Relaxed structures from a DFT study of Fe on Dy's site in Dy2O3 (Ia-3)

They can include metastable forms and reference structures, such as a clean host or a free molecule. Learned potentials proposed many of the starting structures, and made any amorphous part.

A periodic cell (Dy63FeO96, charge +1, atomic moments summing to 3.9 μB), relaxed in r2SCAN:
160
Lattice="-10.5989 -10.5989 0 -10.5989 0 -10.5989 0 -10.5989 -10.5989" pbc="T T T"
O -11.888 -11.803 -20.404
O -14.835 -14.381 -19.844
O -17.282 -16.959 -19.71
Dy -13.574 -15.876 -18.557
Dy -12.851 -10.57 -18.573
Dy -15.892 -13.238 -18.214
Dy -10.587 -7.952 -18.208
O -17.262 -14.852 -17.401
O -14.506 -11.633 -17.415
O -9.226 -9.561 -17.384
O -16.951 -19.706 -17.29
O -14.841 -17.388 -17.282
O -11.637 -12.078 -17.342
O -14.396 -14.522 -16.959
O -12.103 -9.23 -16.956
O -19.691 -17.27 -16.937
Dy -13.243 -18.21 -15.902
Dy -15.887 -15.896 -15.903
Dy -18.543 -13.59 -15.901
Dy -13.243 -12.903 -15.923
Dy -10.595 -10.597 -15.893
Dy -7.944 -8.29 -15.888
O -17.374 -17.278 -14.852
O -12.1 -14.536 -14.858
O -14.378 -19.84 -14.84
O -9.111 -11.973 -14.849
O -14.406 -9.229 -14.848
O -11.629 -17.431 -14.505
O -16.94 -14.408 -14.534
O -14.843 -12.102 -14.541
O -9.556 -9.102 -14.526
O -11.646 -6.797 -14.524
O -14.518 -16.954 -14.41
O -19.824 -14.85 -14.4
O -9.234 -14.86 -14.394
O -11.971 -11.65 -14.424
O -6.661 -9.553 -14.398
Dy -15.875 -18.554 -13.579
Dy -10.606 -13.252 -13.588
Dy -18.2 -15.9 -13.256
Dy -12.904 -15.916 -13.253
Dy -13.586 -10.604 -13.253
Dy -12.907 -5.309 -13.253
Dy -8.294 -10.597 -13.246
Dy -2.978 -10.648 -13.229
Dy -15.891 -13.255 -12.921
Dy -5.319 -13.252 -12.901
Dy -10.596 -7.943 -12.901
Dy -10.631 -18.603 -12.844
O -9.236 -17.053 -12.1
O -14.525 -14.864 -12.1
O -17.277 -11.638 -12.11
O -6.676 -11.639 -12.092
O -11.969 -9.551 -12.1
O -9.225 -6.328 -12.083
O -11.637 -14.435 -11.974
O -20.205 -12.078 -11.976
O -9.559 -12.095 -11.971
O -14.853 -9.115 -11.967
O -4.173 -9.109 -11.969
O -6.339 -6.804 -11.966
O -11.651 -3.816 -11.983
O -11.839 -20.411 -11.868
O -17.401 -14.514 -11.651
O -12.1 -17.333 -11.649
O -6.803 -14.536 -11.642
O -14.405 -11.98 -11.649
O -3.825 -11.974 -11.632
O -9.101 -9.22 -11.641
O -12.086 -6.663 -11.63
Dy -18.571 -12.874 -10.663
Dy -10.603 -15.915 -10.593
Dy -13.245 -13.599 -10.606
Dy -7.955 -12.905 -10.597
Dy -15.888 -10.609 -10.6
Dy -10.599 -10.599 -10.599
Dy -5.309 -10.589 -10.597
Fe 0 -10.597 -10.598
Dy -13.243 -8.293 -10.601
Dy -7.952 -7.599 -10.592
Dy -10.595 -5.283 -10.604
Dy -5.299 -5.299 -10.599
Dy -13.238 -2.969 -10.649
Dy -7.959 -18.228 -10.548
Dy -2.627 -8.324 -10.535
O -9.112 -14.534 -9.568
O -12.096 -11.977 -9.556
O -17.372 -9.223 -9.566
O -14.394 -6.661 -9.556
O -6.792 -9.218 -9.549
O -3.796 -6.683 -9.547
O -9.098 -3.864 -9.549
O -9.359 -0.786 -9.329
O -9.547 -17.382 -9.214
O -14.858 -14.393 -9.232
O -17.025 -12.089 -9.228
O -6.345 -12.083 -9.23
O -11.639 -9.102 -9.226
O -0.991 -9.121 -9.223
O -9.56 -6.763 -9.224
O -11.973 -14.87 -9.115
O -9.228 -11.647 -9.098
O -14.521 -9.558 -9.106
O -3.921 -9.559 -9.088
O -6.673 -6.333 -9.098
O -11.961 -4.145 -9.098
Dy -10.567 -2.594 -8.354
Dy -10.601 -13.255 -8.296
Dy -15.879 -7.945 -8.297
Dy -5.307 -7.942 -8.277
Dy -12.903 -10.601 -7.951
Dy -18.22 -10.549 -7.969
Dy -8.291 -15.889 -7.944
Dy -7.612 -10.593 -7.945
Dy -8.293 -5.282 -7.945
Dy -2.998 -5.297 -7.942
Dy -10.591 -7.945 -7.61
Dy -5.322 -2.643 -7.618
O -14.537 -11.644 -6.799
O -9.227 -9.548 -6.774
O -11.963 -6.338 -6.803
O -1.373 -6.347 -6.797
O -6.68 -4.244 -6.787
O -9.552 -14.401 -6.674
O -11.642 -12.095 -6.671
O -6.354 -9.095 -6.657
O -4.257 -6.79 -6.664
O -9.568 -3.766 -6.693
O -6.792 -11.969 -6.351
O -6.82 -1.357 -6.358
O -12.087 -9.224 -6.349
O -9.097 -6.662 -6.34
O -3.824 -3.919 -6.346
Dy -13.255 -12.908 -5.309
Dy -10.603 -10.601 -5.304
Dy -5.299 -10.599 -5.3
Dy -7.955 -8.295 -5.275
Dy -2.655 -7.607 -5.297
Dy -10.598 -5.299 -5.3
Dy -5.311 -5.302 -5.295
Dy 0 -5.299 -5.299
Dy -7.954 -2.987 -5.296
Dy -5.3 0.001 -5.3
O -1.507 -3.928 -4.26
O -9.095 -11.967 -4.242
O -6.801 -6.675 -4.239
O -9.56 -9.12 -3.855
O -6.356 -3.81 -3.915
O -4.247 -1.491 -3.908
O -11.971 -11.636 -3.814
O -6.691 -9.565 -3.783
O -3.936 -6.346 -3.796
Dy -10.611 -13.246 -2.989
Dy -5.306 -7.96 -2.984
Dy -8.347 -10.628 -2.625
Dy -7.623 -5.321 -2.64
O -3.915 -4.239 -1.488
O -6.362 -6.817 -1.354
O -9.312 -9.395 -0.792
Dy -5.299 -5.299 0

A periodic cell (Dy63FeO96, charge -2, atomic moments summing to 3.1 μB), relaxed in r2SCAN:
160
Lattice="-10.5989 -10.5989 0 -10.5989 0 -10.5989 0 -10.5989 -10.5989" pbc="T T T"
Fe -20.62 -20.695 -20.603
O -12.292 -12.122 -19.956
O -14.872 -14.427 -19.823
O -17.263 -16.944 -19.678
Dy -12.898 -10.603 -18.576
Dy -13.585 -15.895 -18.544
Dy -10.529 -8.024 -18.254
Dy -15.874 -13.241 -18.2
O -17.25 -14.843 -17.38
O -14.521 -11.632 -17.369
O -16.936 -19.68 -17.268
O -9.188 -9.577 -17.287
O -14.836 -17.38 -17.247
O -11.607 -12.091 -17.218
O -19.677 -17.277 -16.945
O -14.384 -14.515 -16.932
O -12.053 -9.227 -16.935
Dy -13.238 -18.203 -15.872
Dy -15.885 -15.887 -15.884
Dy -10.595 -15.886 -15.897
Dy -18.548 -13.589 -15.893
Dy -13.231 -12.889 -15.892
Dy -15.902 -10.599 -15.881
Dy -10.59 -10.595 -15.875
Dy -7.939 -8.285 -15.877
O -14.425 -19.826 -14.874
O -14.395 -9.227 -14.854
O -17.381 -17.251 -14.838
O -12.087 -14.514 -14.843
O -9.086 -11.974 -14.824
O -11.634 -17.367 -14.523
O -16.934 -14.385 -14.513
O -14.843 -12.089 -14.512
O -9.537 -9.096 -14.488
O -11.641 -6.811 -14.53
O -14.515 -16.937 -14.383
O -19.823 -14.878 -14.425
O -9.222 -14.857 -14.395
O -11.964 -11.644 -14.368
O -6.668 -9.555 -14.397
Dy -15.894 -18.55 -13.586
Dy -10.587 -13.247 -13.583
Dy -2.993 -10.593 -13.253
Dy -12.916 -5.306 -13.259
Dy -18.2 -15.876 -13.239
Dy -12.89 -15.893 -13.232
Dy -13.581 -10.591 -13.243
Dy -8.279 -10.597 -13.235
Dy -10.612 -18.568 -12.892
Dy -5.3 -13.263 -12.918
Dy -15.893 -13.23 -12.888
Dy -10.588 -7.943 -12.899
O -12.127 -19.956 -12.3
O -9.215 -16.931 -12.057
O -14.515 -14.843 -12.088
O -19.956 -12.3 -12.113
O -6.672 -11.658 -12.091
O -17.221 -11.604 -12.082
O -11.955 -9.552 -12.085
O -9.214 -6.344 -12.096
O -11.638 -14.375 -11.964
O -9.548 -12.09 -11.956
O -14.822 -9.091 -11.969
O -4.325 -9.128 -11.97
O -6.342 -6.785 -11.969
O -11.662 -3.818 -11.987
O -3.816 -11.992 -11.662
O -12.088 -6.673 -11.65
O -12.089 -17.217 -11.608
O -17.37 -14.52 -11.629
O -6.803 -14.534 -11.64
O -14.367 -11.969 -11.641
O -9.093 -9.224 -11.626
Dy -15.883 -15.901 -10.594
Dy -10.587 -15.884 -10.591
Dy -13.24 -13.589 -10.588
Dy -18.563 -12.901 -10.605
Dy -7.939 -12.906 -10.589
Dy -15.868 -10.595 -10.589
Dy -10.587 -10.594 -10.588
Dy -5.286 -10.612 -10.597
Dy -13.231 -8.283 -10.591
Dy -2.608 -8.327 -10.645
Dy -7.938 -7.599 -10.594
Dy -15.909 -5.32 -10.601
Dy -10.595 -5.284 -10.608
Dy -13.254 -2.994 -10.59
Dy -7.989 -18.252 -10.539
O -17.277 -9.196 -9.566
O -3.8 -6.678 -9.562
O -9.111 -3.919 -9.551
O -9.091 -14.499 -9.536
O -12.085 -11.962 -9.548
O -6.798 -9.229 -9.548
O -14.391 -6.671 -9.55
O -1.067 -9.089 -9.255
O -9.557 -17.317 -9.204
O -14.853 -14.397 -9.223
O -16.933 -12.057 -9.216
O -6.344 -12.102 -9.214
O -11.623 -9.098 -9.219
O -9.55 -6.795 -9.225
O -11.967 -14.831 -9.088
O -9.22 -11.634 -9.093
O -3.929 -9.56 -9.11
O -14.482 -9.54 -9.091
O -6.67 -6.341 -9.097
O -11.965 -4.319 -9.117
O -9.249 -1.04 -9.093
Dy -10.591 -13.242 -8.279
Dy -5.283 -7.957 -8.305
Dy -15.871 -7.939 -8.281
Dy -10.649 -2.612 -8.321
Dy -18.224 -10.527 -7.996
Dy -8.305 -5.283 -7.952
Dy -2.979 -5.319 -7.956
Dy -8.28 -15.889 -7.939
Dy -12.894 -10.594 -7.938
Dy -7.598 -10.598 -7.937
Dy -10.592 -7.941 -7.595
Dy -5.318 -2.639 -7.61
O -14.526 -11.646 -6.806
O -9.226 -9.554 -6.792
O -1.356 -6.366 -6.821
O -11.968 -6.344 -6.784
O -6.678 -4.257 -6.798
O -9.549 -14.403 -6.669
O -11.647 -12.096 -6.668
O -6.341 -9.1 -6.665
O -4.253 -6.804 -6.678
O -9.561 -3.798 -6.675
O -3.812 -3.938 -6.358
O -6.814 -1.362 -6.357
O -6.785 -11.973 -6.341
O -12.095 -9.218 -6.34
O -9.096 -6.671 -6.338
Dy -13.256 -12.924 -5.301
Dy -10.607 -10.6 -5.279
Dy -7.954 -8.31 -5.277
Dy -2.63 -7.618 -5.324
Dy -5.299 -5.305 -5.3
Dy -0.001 -5.323 -5.321
Dy -7.953 -2.985 -5.31
Dy -5.314 -0.008 -5.311
O -9.116 -11.967 -4.308
O -6.796 -6.683 -4.253
O -1.512 -3.962 -4.282
O -4.282 -1.521 -3.958
O -9.558 -9.111 -3.918
O -6.356 -3.819 -3.933
O -11.987 -11.669 -3.813
O -6.681 -9.566 -3.789
O -3.93 -6.363 -3.816
Dy -10.588 -13.259 -2.991
Dy -5.309 -7.961 -2.982
Dy -8.34 -10.635 -2.588
Dy -7.61 -5.324 -2.634
O -3.955 -4.286 -1.516
O -6.354 -6.822 -1.359
O -9.14 -9.226 -1.034

A periodic cell (Dy63FeO96, atomic moments summing to 4.9 μB), relaxed in r2SCAN:
160
Lattice="-10.5989 -10.5989 0 -10.5989 0 -10.5989 0 -10.5989 -10.5989" pbc="T T T"
O -11.999 -11.911 -20.275
O -14.843 -14.387 -19.834
O -17.275 -16.945 -19.702
Dy -13.583 -15.884 -18.551
Dy -12.853 -10.619 -18.597
Dy -15.897 -13.244 -18.209
Dy -10.579 -7.97 -18.231
O -17.271 -14.847 -17.388
O -14.512 -11.64 -17.412
O -9.222 -9.552 -17.379
O -16.946 -19.701 -17.275
O -14.847 -17.388 -17.272
O -11.637 -12.096 -17.302
O -12.094 -9.231 -16.984
O -19.702 -17.275 -16.946
O -14.404 -14.523 -16.947
Dy -13.245 -18.208 -15.896
Dy -15.898 -15.898 -15.898
Dy -18.551 -13.583 -15.884
Dy -13.248 -12.902 -15.913
Dy -10.6 -10.597 -15.903
Dy -7.944 -8.289 -15.894
O -12.101 -14.53 -14.855
O -9.108 -11.97 -14.854
O -14.4 -9.229 -14.855
O -14.387 -19.834 -14.843
O -17.388 -17.271 -14.847
O -11.64 -17.412 -14.512
O -16.946 -14.404 -14.523
O -14.855 -12.101 -14.53
O -9.556 -9.105 -14.525
O -11.645 -6.801 -14.531
O -14.523 -16.947 -14.404
O -9.23 -14.855 -14.4
O -19.834 -14.843 -14.387
O -11.975 -11.644 -14.413
O -6.667 -9.553 -14.397
Dy -15.884 -18.552 -13.583
Dy -10.603 -13.25 -13.596
Dy -12.909 -5.303 -13.253
Dy -18.208 -15.896 -13.245
Dy -12.903 -15.912 -13.248
Dy -13.595 -10.603 -13.25
Dy -8.293 -10.599 -13.248
Dy -2.967 -10.618 -13.228
Dy -10.619 -18.597 -12.853
Dy -5.304 -13.253 -12.909
Dy -15.912 -13.248 -12.902
Dy -10.599 -7.95 -12.905
O -9.231 -16.984 -12.094
O -14.53 -14.855 -12.101
O -17.302 -11.637 -12.096
O -6.673 -11.642 -12.093
O -11.972 -9.558 -12.096
O -9.228 -6.344 -12.09
O -11.911 -20.275 -11.999
O -11.644 -14.413 -11.975
O -9.558 -12.097 -11.973
O -14.853 -9.108 -11.97
O -4.214 -9.104 -11.966
O -6.343 -6.798 -11.968
O -11.646 -3.819 -11.976
O -20.275 -12 -11.912
O -12.096 -17.302 -11.637
O -17.412 -14.512 -11.64
O -6.801 -14.531 -11.645
O -14.413 -11.975 -11.644
O -3.819 -11.976 -11.646
O -9.101 -9.225 -11.64
O -12.093 -6.673 -11.642
Dy -7.97 -18.231 -10.58
Dy -10.597 -15.903 -10.6
Dy -13.25 -13.596 -10.603
Dy -18.597 -12.853 -10.619
Dy -7.95 -12.905 -10.599
Dy -15.903 -10.6 -10.597
Dy -10.599 -10.599 -10.599
Dy -5.294 -10.597 -10.6
Dy -13.248 -8.293 -10.599
Dy -2.601 -8.345 -10.579
Dy -7.948 -7.602 -10.595
Dy -10.6 -5.294 -10.597
Dy -5.299 -5.299 -10.599
Dy -13.228 -2.967 -10.618
O -9.105 -14.525 -9.556
O -12.097 -11.972 -9.558
O -17.379 -9.222 -9.552
O -6.784 -9.223 -9.554
O -14.397 -6.667 -9.553
O -3.786 -6.685 -9.558
O -9.102 -3.896 -9.561
O -0.922 -9.199 -9.286
O -9.552 -17.379 -9.222
O -14.855 -14.4 -9.229
O -16.984 -12.094 -9.231
O -6.344 -12.09 -9.228
O -11.64 -9.101 -9.225
O -9.554 -6.784 -9.223
O -9.287 -0.923 -9.199
O -11.97 -14.854 -9.108
O -9.225 -11.64 -9.101
O -14.525 -9.556 -9.105
O -3.896 -9.561 -9.102
O -6.668 -6.343 -9.097
O -11.966 -4.214 -9.104
Dy -10.599 -13.248 -8.293
Dy -15.895 -7.944 -8.289
Dy -5.286 -7.95 -8.295
Dy -10.579 -2.601 -8.344
Dy -18.231 -10.579 -7.97
Dy -2.989 -5.301 -7.953
Dy -8.289 -15.894 -7.944
Dy -12.904 -10.599 -7.95
Dy -7.602 -10.594 -7.948
Dy -8.295 -5.286 -7.95
Dy -10.594 -7.948 -7.602
Dy -5.314 -2.646 -7.615
O -14.531 -11.645 -6.801
O -9.223 -9.554 -6.784
O -1.364 -6.355 -6.811
O -11.968 -6.343 -6.798
O -6.675 -4.251 -6.794
O -9.553 -14.397 -6.667
O -11.642 -12.093 -6.673
O -6.343 -9.097 -6.668
O -4.251 -6.794 -6.675
O -9.558 -3.786 -6.685
O -3.81 -3.926 -6.351
O -6.811 -1.364 -6.356
O -6.797 -11.968 -6.343
O -12.09 -9.228 -6.344
O -9.097 -6.668 -6.343
Dy -13.254 -12.909 -5.304
Dy -10.597 -10.601 -5.294
Dy -5.299 -10.599 -5.299
Dy -7.95 -8.295 -5.285
Dy -2.646 -7.614 -5.313
Dy -10.599 -5.3 -5.299
Dy -5.3 -5.3 -5.3
Dy 0 -5.299 -5.299
Dy -7.953 -2.989 -5.301
Dy -5.3 0 -5.3
O -6.794 -6.675 -4.251
O -1.496 -3.923 -4.252
O -9.103 -11.967 -4.214
O -9.561 -9.102 -3.896
O -6.351 -3.81 -3.926
O -4.252 -1.496 -3.923
O -11.976 -11.646 -3.819
O -6.685 -9.558 -3.786
O -3.926 -6.351 -3.81
Dy -10.618 -13.228 -2.967
Dy -5.301 -7.953 -2.989
Dy -8.345 -10.579 -2.601
Dy -7.614 -5.313 -2.647
O -3.923 -4.252 -1.497
O -6.355 -6.811 -1.364
O -9.199 -9.287 -0.922
Dy -5.3 -5.3 -0.001
Fe 0 0 0

A periodic cell (Dy63FeO96, charge +2, atomic moments summing to 3 μB), relaxed in r2SCAN:
160
Lattice="-10.5989 -10.5989 0 -10.5989 0 -10.5989 0 -10.5989 -10.5989" pbc="T T T"
O -11.879 -11.834 -20.416
O -14.837 -14.381 -19.841
O -17.29 -16.955 -19.709
Dy -12.856 -10.633 -18.574
Dy -13.583 -15.88 -18.548
Dy -15.902 -13.247 -18.21
Dy -10.544 -7.955 -18.215
O -17.278 -14.847 -17.389
O -14.502 -11.636 -17.423
O -9.222 -9.564 -17.38
O -16.955 -19.71 -17.29
O -14.848 -17.39 -17.277
O -11.642 -12.098 -17.336
O -19.711 -17.291 -16.955
O -14.411 -14.524 -16.952
O -12.103 -9.232 -17.047
Dy -13.247 -18.21 -15.902
Dy -15.9 -15.9 -15.9
Dy -18.548 -13.583 -15.88
Dy -13.252 -12.914 -15.91
Dy -10.598 -10.604 -15.894
Dy -7.941 -8.294 -15.879
O -12.105 -14.537 -14.856
O -9.117 -11.969 -14.86
O -14.397 -9.232 -14.859
O -14.381 -19.841 -14.837
O -17.39 -17.278 -14.847
O -11.636 -17.423 -14.503
O -16.952 -14.41 -14.523
O -14.856 -12.105 -14.537
O -9.564 -9.109 -14.531
O -11.645 -6.8 -14.535
O -14.524 -16.952 -14.41
O -9.231 -14.859 -14.396
O -19.841 -14.837 -14.38
O -11.977 -11.648 -14.427
O -6.663 -9.553 -14.398
Dy -15.88 -18.548 -13.583
Dy -10.604 -13.253 -13.592
Dy -12.913 -15.91 -13.252
Dy -13.592 -10.604 -13.253
Dy -12.904 -5.318 -13.256
Dy -18.211 -15.902 -13.247
Dy -2.982 -10.653 -13.243
Dy -8.295 -10.6 -13.246
Dy -10.631 -18.573 -12.856
Dy -15.911 -13.252 -12.913
Dy -5.317 -13.257 -12.904
Dy -10.598 -7.952 -12.903
O -9.232 -17.044 -12.103
O -14.538 -14.856 -12.105
O -17.338 -11.643 -12.098
O -6.666 -11.634 -12.089
O -11.974 -9.555 -12.098
O -9.229 -6.338 -12.08
O -11.648 -14.427 -11.977
O -9.555 -12.098 -11.974
O -14.86 -9.118 -11.969
O -4.152 -9.094 -11.965
O -6.339 -6.801 -11.966
O -11.633 -3.817 -11.975
O -11.832 -20.418 -11.876
O -20.425 -11.873 -11.829
O -12.098 -17.337 -11.642
O -17.424 -14.503 -11.635
O -6.8 -14.535 -11.644
O -14.428 -11.977 -11.648
O -3.817 -11.975 -11.634
O -9.1 -9.224 -11.643
O -12.089 -6.667 -11.634
Dy -13.242 -2.982 -10.652
Dy -10.603 -15.893 -10.598
Dy -13.253 -13.592 -10.604
Dy -18.574 -12.856 -10.631
Dy -7.951 -12.903 -10.598
Dy -15.894 -10.598 -10.604
Dy -10.599 -10.599 -10.599
Dy -5.304 -10.6 -10.594
Dy -13.246 -8.295 -10.6
Dy -2.624 -8.342 -10.567
Dy -7.945 -7.606 -10.594
Dy -10.594 -5.305 -10.599
Dy -5.299 -5.299 -10.599
Dy -7.955 -18.215 -10.545
O -9.108 -14.531 -9.563
O -12.098 -11.974 -9.555
O -17.381 -9.223 -9.564
O -6.769 -9.221 -9.55
O -14.398 -6.663 -9.552
O -3.774 -6.695 -9.563
O -9.1 -3.861 -9.555
O -0.772 -9.325 -9.369
O -9.365 -0.78 -9.321
O -9.565 -17.381 -9.223
O -14.859 -14.397 -9.232
O -17.046 -12.104 -9.233
O -6.337 -12.08 -9.229
O -11.643 -9.1 -9.224
O -9.55 -6.77 -9.221
O -11.969 -14.86 -9.118
O -9.223 -11.643 -9.1
O -14.532 -9.564 -9.109
O -3.859 -9.555 -9.1
O -6.66 -6.342 -9.092
O -11.965 -4.153 -9.095
Dy -10.6 -13.246 -8.295
Dy -15.88 -7.941 -8.293
Dy -5.287 -7.946 -8.285
Dy -10.567 -2.624 -8.341
Dy -12.903 -10.598 -7.951
Dy -18.216 -10.544 -7.955
Dy -2.987 -5.296 -7.951
Dy -8.294 -15.88 -7.941
Dy -7.605 -10.593 -7.945
Dy -8.284 -5.287 -7.946
Dy -10.593 -7.945 -7.605
Dy -5.318 -2.65 -7.615
O -14.535 -11.645 -6.8
O -9.221 -9.55 -6.77
O -1.356 -6.36 -6.817
O -11.966 -6.339 -6.8
O -6.674 -4.246 -6.787
O -9.553 -14.398 -6.662
O -11.634 -12.089 -6.667
O -6.342 -9.093 -6.66
O -4.245 -6.787 -6.675
O -9.562 -3.775 -6.695
O -3.808 -3.92 -6.351
O -6.817 -1.357 -6.361
O -6.801 -11.966 -6.339
O -12.08 -9.229 -6.337
O -9.092 -6.66 -6.342
Dy -13.257 -12.904 -5.318
Dy -10.6 -10.594 -5.304
Dy -5.299 -10.599 -5.299
Dy -7.945 -8.284 -5.287
Dy -2.65 -7.615 -5.318
Dy -10.598 -5.3 -5.299
Dy -5.298 -5.298 -5.298
Dy 0 -5.299 -5.298
Dy -7.951 -2.988 -5.296
Dy -5.3 -0.001 -5.299
O -9.095 -11.965 -4.151
O -6.787 -6.674 -4.246
O -1.487 -3.907 -4.242
O -9.555 -9.099 -3.861
O -6.35 -3.808 -3.92
O -4.243 -1.488 -3.908
O -11.975 -11.633 -3.817
O -6.695 -9.562 -3.774
O -3.92 -6.351 -3.809
Dy -10.654 -13.243 -2.982
Dy -5.295 -7.95 -2.987
Dy -8.341 -10.565 -2.624
Dy -7.614 -5.317 -2.649
O -3.908 -4.243 -1.488
O -6.36 -6.817 -1.356
O -9.319 -9.364 -0.781
Dy -5.299 -5.299 0.001
Fe 0 0 0

A periodic cell (Dy31FeO48, charge -1, atomic moments summing to 3.9 μB), relaxed in r2SCAN with forces of up to 0.18 eV/Å left:
80
Lattice="0 0 -10.5989 0 10.5989 0 10.5989 0 0" pbc="T T T"
Dy 7.967 2.266 -10.593
Dy 2.597 2.957 -10.573
Dy 5.282 5.294 -10.589
Dy 10.579 5.299 -10.585
Dy 7.963 7.642 -10.592
Dy 5.282 10.595 -10.584
Fe 0.082 0.089 -10.43
O 9.126 9.251 -9.559
O 3.798 1.374 -9.54
O 6.777 3.923 -9.543
O 1.482 6.669 -9.547
O 9.558 1.476 -9.229
O 1.024 3.815 -9.205
O 6.328 6.803 -9.221
O 4.231 9.11 -9.209
O 6.66 1.037 -9.088
O 3.901 4.247 -9.087
O 9.207 6.356 -9.095
O 1.345 9.575 -9.115
Dy 5.288 2.646 -8.283
Dy 10.583 7.99 -8.318
Dy 2.95 0.007 -7.962
Dy 8.306 10.588 -7.979
Dy 2.281 5.303 -7.935
Dy 7.589 5.3 -7.948
Dy 10.584 2.623 -7.614
Dy 5.275 7.955 -7.601
O 1.355 1.035 -6.758
O 9.209 4.244 -6.794
O 3.906 6.341 -6.781
O 6.654 9.553 -6.794
O 4.233 1.501 -6.654
O 6.327 3.801 -6.657
O 1.02 6.799 -6.663
O 9.541 9.099 -6.662
O 9.085 1.369 -6.34
O 1.478 3.92 -6.329
O 6.771 6.666 -6.336
O 3.773 9.227 -6.339
Dy 2.623 2.293 -5.269
Dy 7.934 2.983 -5.285
Dy 5.277 5.295 -5.284
Dy 10.574 5.295 -5.288
Dy 2.619 7.609 -5.287
Dy 7.928 8.29 -5.293
Dy 5.273 10.591 -5.283
Dy 10.572 10.594 -5.28
O 9.068 6.658 -4.251
O 6.772 1.365 -4.243
O 3.778 3.924 -4.238
O 1.465 9.225 -4.249
O 1.015 1.486 -3.891
O 9.533 3.792 -3.91
O 4.226 6.788 -3.913
O 6.312 9.084 -3.926
O 3.894 1.032 -3.779
O 6.646 4.246 -3.788
O 1.346 6.337 -3.788
O 9.198 9.545 -3.802
Dy 5.27 2.634 -2.974
Dy 10.576 7.962 -2.956
Dy 7.606 0.002 -2.617
Dy 2.963 5.291 -2.625
Dy 8.272 5.292 -2.634
Dy 2.234 10.581 -2.579
Dy 10.555 2.604 -2.257
Dy 5.276 7.947 -2.29
O 9.156 1.091 -1.52
O 1.353 4.234 -1.468
O 6.652 6.341 -1.486
O 3.916 9.563 -1.481
O 6.303 1.486 -1.359
O 4.219 3.786 -1.352
O 9.529 6.782 -1.364
O 1.071 9.048 -1.389
O 1.4 1.319 -0.953
O 9.08 3.937 -1.015
O 3.782 6.667 -1.032
O 6.769 9.222 -1.035
Dy 2.6 8.311 0
